We ran r2SCAN on Ag4 Zr3 (I4/mmm) (remark: the magnetic order is undecided) and found that its site magnetic moment (max.) is 0.31 Bohr magnetons, its saturation magnetisation μ_0M_s is 0.04 T, its magnitude of the spin polarization at the Fermi level is 14 % and its energy change from FM to the most stable non-FM ordering is -2 meV per magnetic atom. When Cu2 K1 S4 V1 (Ama2) is calculated with HSE06, the calculated minimum direct band gap is 2.17 eV. We ran PBEsol on a (10-12)-oriented Hf$_2$SnN MAX phase surface (P6$_3$/mmc) and found that its E$_{surf}$ is 1.6 J m-2. When TaIn15As16 (I-43m) is calculated with r²SCAN+rVV10, the calculated electronic band gap is 0.0 eV. When S1 Se2 Zr1 (P2$_1$/m) is calculated with optB86b-vdW, the V/N is 22 A^3/atom. When beta-TiCu$_4$ is calculated with r2SCAN, the mass density is 8.13 g/cm3, the energy relative to competing phases is -12 meV/atom, the energy of cohesion is 4.14 eV/atom and the N(E$_F$) is 0.46 per eV per atom. We ran r²SCAN+rVV10 on Ta2VSe6 (C2/m) and found that its site magnetic moment (max.) is 1.94 Bohr magnetons, its saturation magnetisation μ_0M_s is 0.00 T, its magnitude of the spin polarization at the Fermi level is 0.00 % and its energy change from FM to the most stable non-FM ordering is -98 meV per magnetic atom. We ran r2SCAN on the (001) surface of K2Bi8Se13 (C2/m) and found that its E$_{surf}$ is 0.3 J m-2. We ran the study of a defect (r²SCAN, against HSE06's band edges) on K at the Zn position in Hg1 S4 Zn3 (Pmn2$_1$) and found that its energy of formation of the defect with the Fermi energy at the gap centre, in the growth limit that favours it is 2.07 eV. We ran r2SCAN on Mg3 O6 W1 (R-3) and found that its energy of the self-trapped hole level above the valence band maximum is 2.61 eV, its self-trapping energy for holes is 1.02 eV and its depth of the self-trapped hole level on O is 2.61 eV. We ran G0W0@r²SCAN on Sr2AlNbO6 (Fm-3m) (start: r²SCAN) and found that its lowest direct E$_g$^QP (G0W0 from r2SCAN) is 5.21 eV and its offset of the smallest direct gap above the band gap in G0W0 starting from r2SCAN is 0.00 eV. When As2 Ni1 U1 (P4/nmm) is calculated with PBEsol, the formation energy is -0.6 eV/atom. We ran HSE06 on Ni(SCN)$_2$ (nickel dithiocyanate) (C2/m) and found that its calculated electronic band gap is 3.0 eV. In experiments on Ni(SCN)2 (C2/m), the band gap is 2.5 eV (powder, diffuse reflectance). We ran HSEsol on Au$_2$S (digold sulfide) (Pn-3m) and found that its V/N is 24 A^3/atom. As measured, it has a volume of 21.09 Å³/atom (diffraction). We ran r2SCAN on a (101)-oriented Al5 Ni2 Ta1 surface (I4/mmm) (non-spin-polarized) and found that its work function φ is 4.5 eV. When RhSe$_2$ (rhodium diselenide) (Pnma) is calculated with r2SCAN, the magnetic moment is 0.0 μ_B/atom.